## tetragonal ordered Cd0.2Zn0.8O [I-4m2]
HSE06+D3 results
cell volume per atom: 12 A^3/atom

## TiPtAl [P63/mmc]
r²SCAN results
cell volume per atom: 15 A^3/atom

## tetragonal KP2Ru2 [I4/mmm]
r2SCAN+rVV10 results
cell volume per atom: 20 A^3/atom

## monoclinic Al7Mg5O16 [P2/m]
r2SCAN+rVV10 results
cell volume per atom: 10 A^3/atom

## tetragonal Al2BiSb [I-42d]
r2SCAN+rVV10 results
cell volume per atom: 30 A^3/atom

## scheelite-type CaF4Zn
HSEsol results
cell volume per atom: 12 A^3/atom
experiment: volume 13.00 Å³/atom (diffraction)

## inverse Heusler CoFe2Ga
r²SCAN results
cell volume per atom: 12 A^3/atom
experiment: CoFe2Ga (Fm-3m): volume 11.99 Å³/atom (diffraction)

## AgAu7 [Fm-3m]
r2SCAN+rVV10 results
cell volume per atom: 17 A^3/atom

## monoclinic FeO6SbSr2 [C2/m]
r2SCAN+rVV10 results
cell volume per atom: 12 A^3/atom

## orthorhombic Li2MgS4Sn [Pmn21]
r2SCAN+rVV10 results
cell volume per atom: 22 A^3/atom

## monoclinic ordered Ba1.75Sr0.25Sn3O8 [Cm]
r2SCANh results
cell volume per atom: 16 A^3/atom

## hexagonal AgSr [P63/mmc]
r2SCAN+rVV10 results
cell volume per atom: 36 A^3/atom
experiment: AgSr (Pnma): volume 31.64 Å³/atom (diffraction)

## tetragonal ordered Mg0.25Hg0.25Zn0.5Se [I-42m]
HSEsol results
cell volume per atom: 25 A^3/atom

## monoclinic CuMg17O27Zn9 [Cm]
r²SCAN results
cell volume per atom: 9 A^3/atom

## SnSiO3 [R-3]
r2SCAN+rVV10 results
cell volume per atom: 13 A^3/atom

## Cu5Au6 [Immm]
r²SCAN results
cell volume per atom: 15 A^3/atom

## orthorhombic Os2Pt [Cmcm]
r²SCAN results
cell volume per atom: 14 A^3/atom

## tetragonal ordered Mg0.5Cd0.5GeAs2 [I-4]
r2SCAN+rVV10 results
cell volume per atom: 25 A^3/atom

## Sn2GeO6 [P42/mnm]
r2SCAN+rVV10 results
cell volume per atom: 11 A^3/atom

## orthorhombic ordered GaSe0.5S0.5 [Pnma]
r2SCAN+D4 results
cell volume per atom: 23 A^3/atom

## Bi4HgSe7 [P-3m1]
r2SCAN+rVV10 results
cell volume per atom: 28 A^3/atom

## trigonal HZn16 [P3m1], ISPIN = 1
r²SCAN results
cell volume per atom: 14 A^3/atom

## orthorhombic ordered Mg0.5Zn0.5S [Pna21]
r²SCAN results
cell volume per atom: 21 A^3/atom

## Mg2Cr3O8 [P63mc]
r2SCAN+U results
cell volume per atom: 10 A^3/atom

## tetragonal ordered Hg0.8Zn0.2Te0.2Se0.8 [I-4m2]
r2SCAN+rVV10 results
cell volume per atom: 29 A^3/atom

## tetragonal BeMg3Se4 [I-42m]
HSE06+D3 results
cell volume per atom: 23 A^3/atom

## monoclinic S2Sb [C2/m]
rev-vdW-DF2 results
cell volume per atom: 24 A^3/atom

## orthorhombic In3O2Sr7 [Cmmm]
r²SCAN results
cell volume per atom: 29 A^3/atom

## cubic BaBiHg2 [Fm-3m]
r2SCAN+rVV10 results
cell volume per atom: 30 A^3/atom

## rhombohedral Bi6MoO12 [R-3]
r2SCAN+rVV10 results
cell volume per atom: 15 A^3/atom

## tetragonal CuEr2Sb4 [P-4m2]
r²SCAN results
cell volume per atom: 25 A^3/atom

## orthorhombic GaGd3O [Pnma]
r²SCAN results
cell volume per atom: 22 A^3/atom